crystal; space group; case; method; remark; magnetization M [Bohr magnetons per atom]; experimental value
Ce2BiO2; I4/mmm, #139; -; SCAN; -; 0.29; -
TiReSe4; P-6m2, #187; -; r2SCAN+rVV10; -; 0.14; -
cobalt disilicide (CoSi2); P6/mmm, #191; -; r2SCAN; -; 0.49; -
iron(II) fluoride (FeF2); P42/mnm, #136; [110] axis strained uniaxially by +1%; LDA; not the ground state; 1.33; "FeF2 (amorphous): saturation moment per atom 1.3 μB (film, approximate; saturated at high field, below 21 K, magnetization)"
MoReTe4; P-6m2; -; LDA; -; 0.00; -
CdMnTe2; Cmmm; +2% biaxial strain in the (100) plane; PBE0; -; 0.02; -
FeCoPtNi; Pmmm, #47; -; PBE; -; 1.40; Fe0.25Co0.25Ni0.25Pt0.25 (alloy, Fm-3m): saturation moment per atom 1.464 μB (magnetization isotherm at 50 K)
Zr7V; P-6m2, #187; -; PBEsol; -; 0.17; -
Sr2HfRuO6; P4/mmm, #123; ε_biax = -1.5% in the (110) plane; PBE; -; 0.20; -
K4CoSi2O7; P-1, #2; -; PBE+U; -; 0.21; -
FeCoB; Fmmm, #69; -; PBE; -; 1.00; -
Mn2As; P4/nmm; spins alternating (110) planes; PBEsol; -; 0.43; -
Ba2CrNiO6; P4/mmm; -; PBE; -; 0.14; -
lanthanum ferrite (LaFeO3); R-3c, #167; -; WC; -; 0.61; LaFeO3 (orthorhombic perovskite, Pnma): saturation moment per atom 0.0088 μB (single crystal, in a saturating field, weak ferromagnetic moment of canted antiferromagnet)
CuV2Se4; Fd-3m, #227; -; WC; -; 0.43; -
LaMnZn2; P4/mmm, #123; -; LDA (VWN); -; 0.79; -
Mn2GaAlPb2; P4mm, #99; lattice parameters set to Mn2GaAlSn2 values; SCAN; -; 1.11; -
LiInFe4O8; F-43m, #216; -; PBEsol; "not the ground state; doubtful"; 1.17; -
V2WMoS8; P-6m2, #187; -; RPBE; -; 0.13; -
BiVS4; P-6m2, #187; -; r2SCAN; -; 0.16; -
Na2LiNi3O6; P-1, #2; ε_biax = -4.5% in the (010) plane; RPBE; -; 0.25; -
Ir2Co3Al5; P-6m2, #187; -; PBE; -; 0.47; -
layered perovskite Sr2RuO4; I4/mmm; +1.5% shear strain between [100] and [001]; PBE; -; 0.04; -
CrCoTe2; P-3m1, #164; -; AM05; -; 1.14; -